KEuPdO₃ in C2/m, No. 12, (100)-oriented surface, 6.3 Å slab / HISS / largest atomic spin magnetic moment: 5.978 Bohr magnetons
CoPO4 in Pnma / r2SCAN+rVV10 (remark: not the ground state) / largest atomic spin magnetic moment: 3.030 Bohr magnetons; vs expt.: ordered moment 3.1 μB (for Co, neutron powder diffraction)